Q: What does DFT-r2SCAN give for FePtAu$_2$ in P4mm, tetragonal?
A: The single-crystal elastic constant C11 is 259 GPa, the single-crystal elastic constant C12 is 127 GPa, the single-crystal elastic constant C13 is 150 GPa, the single-crystal elastic constant C33 is 199 GPa, the single-crystal elastic constant C44 is 40.7 GPa and the single-crystal elastic constant C66 is 28.3 GPa.

Q: What does r2SCAN+rVV10 give for C$_5$H$_6$ClN$_3$O$_2$ in P$\bar{1}$, triclinic?
A: The single-crystal elastic constant C45 is 4.3 GPa, the single-crystal elastic constant C46 is -0.7 GPa and the single-crystal elastic constant C56 is 0.4 GPa.

Q: What does DFT-r2SCAN give for Tm2Fe2Si2C in C2/m?
A: The single-crystal elastic constant C11 is 187 GPa, the single-crystal elastic constant C12 is 94.9 GPa, the single-crystal elastic constant C13 is 54.8 GPa, the single-crystal elastic constant C22 is 247 GPa, the single-crystal elastic constant C23 is 46.9 GPa and the single-crystal elastic constant C33 is 205 GPa.

Q: What does DFT-r2SCAN give for Ca$_3$Pt$_2$Ge$_4$ in C2/m, monoclinic?
A: The single-crystal elastic constant C46 is -7.1 GPa.

Task: estimate the DFT-r2SCAN result for Ba3MgSn3 in C2/m.
Answer: single-crystal elastic constant C11 49.2 GPa, single-crystal elastic constant C12 23.4 GPa, single-crystal elastic constant C13 16.1 GPa, single-crystal elastic constant C22 60.1 GPa, single-crystal elastic constant C23 15.0 GPa and single-crystal elastic constant C33 67.7 GPa

Q: What does DFT-r2SCAN give for AgPd$_2$F$_6$ in C2/m, monoclinic?
A: The single-crystal elastic constant C44 is 14.8 GPa, the single-crystal elastic constant C55 is 8.0 GPa, the single-crystal elastic constant C66 is 7.6 GPa, the single-crystal elastic constant C15 is -5.7 GPa, the single-crystal elastic constant C25 is 9.5 GPa and the single-crystal elastic constant C35 is 4.6 GPa.

Task: estimate the DFT-r2SCAN result for Y$_2$Ir$_2$Zn in C2/c, monoclinic.
Answer: single-crystal elastic constant C44 41.7 GPa, single-crystal elastic constant C55 44.6 GPa, single-crystal elastic constant C66 45.7 GPa, single-crystal elastic constant C15 -24.5 GPa, single-crystal elastic constant C25 12.7 GPa and single-crystal elastic constant C35 6.2 GPa

Task: estimate the DFT-r2SCAN result for LaRu2 in P63/mmc.
Answer: single-crystal elastic constant C11 188 GPa, single-crystal elastic constant C12 166 GPa, single-crystal elastic constant C13 118 GPa, single-crystal elastic constant C33 178 GPa and single-crystal elastic constant C44 13.8 GPa

Q: What does DFT-r2SCAN give for MnPd$_5$Al in P4/mmm, tetragonal?
A: The single-crystal elastic constant C11 is 198 GPa, the single-crystal elastic constant C12 is 108 GPa, the single-crystal elastic constant C13 is 137 GPa, the single-crystal elastic constant C33 is 179 GPa, the single-crystal elastic constant C44 is 67.6 GPa and the single-crystal elastic constant C66 is 66.3 GPa.

Q: What does DFT-r2SCAN give for LaYCu$_4$ in Immm, orthorhombic?
A: The single-crystal elastic constant C11 is 122 GPa, the single-crystal elastic constant C12 is 89.9 GPa, the single-crystal elastic constant C13 is 57.2 GPa, the single-crystal elastic constant C22 is 123 GPa, the single-crystal elastic constant C23 is 55.4 GPa and the single-crystal elastic constant C33 is 90.7 GPa.

Task: estimate the r2SCAN+rVV10 result for NbMoTe$_4$ in Pm, monoclinic.
Answer: single-crystal elastic constant C11 122 GPa, single-crystal elastic constant C12 28.0 GPa, single-crystal elastic constant C13 15.3 GPa, single-crystal elastic constant C22 121 GPa, single-crystal elastic constant C23 15.2 GPa and single-crystal elastic constant C33 44.5 GPa

Q: What does r2SCAN+rVV10 give for C$_{16}$H$_{13}$ClN$_2$S in P$\bar{1}$, triclinic?
A: The single-crystal elastic constant C44 is 10.0 GPa, the single-crystal elastic constant C55 is 8.0 GPa, the single-crystal elastic constant C66 is 5.5 GPa, the single-crystal elastic constant C14 is 2.8 GPa, the single-crystal elastic constant C15 is -1.6 GPa and the single-crystal elastic constant C16 is -0.2 GPa.

Q: What does DFT-r2SCAN give for Y$_2$CoGa$_2$ in C2/m, monoclinic?
A: The single-crystal elastic constant C44 is 47.3 GPa, the single-crystal elastic constant C55 is 45.4 GPa, the single-crystal elastic constant C66 is 53.9 GPa, the single-crystal elastic constant C15 is -11.1 GPa, the single-crystal elastic constant C25 is 11.8 GPa and the single-crystal elastic constant C35 is -2.2 GPa.

Q: What does DFT-r2SCAN give for PbPd(IO$_3$)$_4$ in P1, triclinic?
A: The single-crystal elastic constant C44 is 25.4 GPa, the single-crystal elastic constant C55 is 14.3 GPa, the single-crystal elastic constant C66 is 10.9 GPa, the single-crystal elastic constant C14 is 3.0 GPa, the single-crystal elastic constant C15 is 3.1 GPa and the single-crystal elastic constant C16 is -0.2 GPa.

Task: estimate the DFT-r2SCAN result for SrCoIrB$_2$ in I$\bar{4}$m2, tetragonal.
Answer: single-crystal elastic constant C11 271 GPa, single-crystal elastic constant C12 89.4 GPa, single-crystal elastic constant C13 38.9 GPa, single-crystal elastic constant C33 145 GPa, single-crystal elastic constant C44 41.2 GPa and single-crystal elastic constant C66 132 GPa

Task: estimate the DFT-r2SCAN result for YScPdAu in Amm2, orthorhombic.
Answer: single-crystal elastic constant C44 18.5 GPa, single-crystal elastic constant C55 31.8 GPa and single-crystal elastic constant C66 44.6 GPa

Q: What does DFT-r2SCAN give for TiFe in Pm$\bar{3}$m, cubic?
A: The single-crystal elastic constant C11 is 426 GPa, the single-crystal elastic constant C12 is 97.3 GPa and the single-crystal elastic constant C44 is 93.1 GPa.
In the lab, it shows a C11 of 310 GPa (B2 (CsCl type), ultrasonic resonance and velocity), a C12 of 86 GPa (B2 (CsCl type), ultrasonic resonance and velocity) and a C44 of 74.9 GPa (B2 (CsCl type), ultrasonic resonance and velocity).

Q: What does r2SCAN+rVV10 give for WMoSe$_2$S$_2$ in P$\bar{6}$m2, hexagonal?
A: The single-crystal elastic constant C11 is 220 GPa, the single-crystal elastic constant C12 is 51.8 GPa, the single-crystal elastic constant C13 is 10.7 GPa, the single-crystal elastic constant C33 is 48.5 GPa and the single-crystal elastic constant C44 is 15.6 GPa.

Q: What does DFT-r2SCAN give for Mn$_3$B$_4$ in Immm, orthorhombic?
A: The single-crystal elastic constant C44 is 177 GPa, the single-crystal elastic constant C55 is 198 GPa and the single-crystal elastic constant C66 is 186 GPa.

Task: estimate the DFT-r2SCAN result for Y3Au2Zn2Si4 in Immm.
Answer: single-crystal elastic constant C44 59.5 GPa, single-crystal elastic constant C55 60.8 GPa and single-crystal elastic constant C66 51.3 GPa

Q: What does r2SCAN+U give for AgCoCrF$_6$ in P$\bar{3}$1c, trigonal?
A: The single-crystal elastic constant C11 is 110 GPa, the single-crystal elastic constant C12 is 65.4 GPa, the single-crystal elastic constant C13 is 44.2 GPa, the single-crystal elastic constant C33 is 51.2 GPa, the single-crystal elastic constant C44 is 16.1 GPa and the single-crystal elastic constant C15 is 5.2 GPa.

Q: What does r2SCAN+rVV10 give for BaPtS$_6$ in P$\bar{1}$, triclinic?
A: The single-crystal elastic constant C45 is -3.4 GPa, the single-crystal elastic constant C46 is -0.1 GPa and the single-crystal elastic constant C56 is 0.0 GPa.

Q: What does DFT-r2SCAN give for Gd$_3$(BO$_3$)S$_3$ in P$\bar{1}$, triclinic?
A: The single-crystal elastic constant C45 is 3.6 GPa, the single-crystal elastic constant C46 is 1.6 GPa and the single-crystal elastic constant C56 is -2.7 GPa.

Q: What does DFT-r2SCAN give for RbLaTiO$_4$ in P4/nmm, tetragonal?
A: The single-crystal elastic constant C11 is 186 GPa, the single-crystal elastic constant C12 is 50.8 GPa, the single-crystal elastic constant C13 is 61.3 GPa, the single-crystal elastic constant C33 is 101 GPa, the single-crystal elastic constant C44 is 29.2 GPa and the single-crystal elastic constant C66 is 81.5 GPa.

Task: estimate the r2SCAN+rVV10 result for chalcostibite CuSbS$_2$.
Answer: single-crystal elastic constant C44 28.9 GPa, single-crystal elastic constant C55 27.3 GPa and single-crystal elastic constant C66 31.7 GPa

Task: estimate the r2SCAN+rVV10 result for RbGdZnTe$_3$ in Cmcm, orthorhombic.
Answer: single-crystal elastic constant C11 58.2 GPa, single-crystal elastic constant C12 14.2 GPa, single-crystal elastic constant C13 9.2 GPa, single-crystal elastic constant C22 27.3 GPa, single-crystal elastic constant C23 9.9 GPa and single-crystal elastic constant C33 66.8 GPa

Task: estimate the DFT-r2SCAN result for MgCu2-type ZrZn$_2$.
Answer: single-crystal elastic constant C11 206 GPa, single-crystal elastic constant C12 66.8 GPa and single-crystal elastic constant C44 75.2 GPa

Q: What does DFT-r2SCAN give for Sc$_3$Ni$_8$Zn in R3m, rhombohedral?
A: The single-crystal elastic constant C11 is 259 GPa, the single-crystal elastic constant C12 is 120 GPa, the single-crystal elastic constant C13 is 103 GPa, the single-crystal elastic constant C33 is 272 GPa, the single-crystal elastic constant C44 is 59.8 GPa and the single-crystal elastic constant C14 is -14.1 GPa.

Q: What does r2SCAN+U give for anapaite (Ca$_2$Fe(PO$_4$)$_2$·4H$_2$O)?
A: The single-crystal elastic constant C44 is 20.5 GPa, the single-crystal elastic constant C55 is 29.5 GPa, the single-crystal elastic constant C66 is 40.8 GPa, the single-crystal elastic constant C14 is -2.5 GPa, the single-crystal elastic constant C15 is -0.7 GPa and the single-crystal elastic constant C16 is 0.4 GPa.

Task: estimate the DFT-r2SCAN result for LaRuGeSi$_2$ in I4mm, tetragonal.
Answer: single-crystal elastic constant C11 189 GPa, single-crystal elastic constant C12 74.3 GPa, single-crystal elastic constant C13 78.1 GPa, single-crystal elastic constant C33 198 GPa, single-crystal elastic constant C44 59.4 GPa and single-crystal elastic constant C66 66.1 GPa

Q: What does DFT-r2SCAN give for YPdAg$_2$ in I4/mmm, tetragonal?
A: The single-crystal elastic constant C11 is 131 GPa, the single-crystal elastic constant C12 is 102 GPa, the single-crystal elastic constant C13 is 76.6 GPa, the single-crystal elastic constant C33 is 139 GPa, the single-crystal elastic constant C44 is 47.2 GPa and the single-crystal elastic constant C66 is 16.2 GPa.

Task: estimate the DFT-r2SCAN result for DyCd3 in Cmcm.
Answer: single-crystal elastic constant C11 71.6 GPa, single-crystal elastic constant C12 58.2 GPa, single-crystal elastic constant C13 52.9 GPa, single-crystal elastic constant C22 100 GPa, single-crystal elastic constant C23 32.4 GPa and single-crystal elastic constant C33 125 GPa